Calculated properties

formula & space group & case & expt. & method & result \\
\hline
YScAlN3 & P3m1 & (11-20) surface, 4.8 Å film & - & LDA & theoretical band gap 0.6 eV \\
Mg$_{2}$AsCl & R3m & (11$\bar{2}$0) surface plane, 10.9 Å thin film & - & PBE+D3 & ionization energy 4.5 eV \\
niobium(II) sulfide (NbS) & P$\bar{6}$m2 & (11$\bar{2}$0) surface plane, 4.9 Å thin film & - & optB88-vdW & surface energy 1.2 J/m² \\
6H-cadmium diiodide & P3m1 & 2D form, 3 monolayers & CdI2 (P63mc): smallest direct gap 3.8 eV (at an unstated temperature, by optical reflectivity, on a single crystal) & HSE06 & theoretical smallest direct gap 3.457 eV \\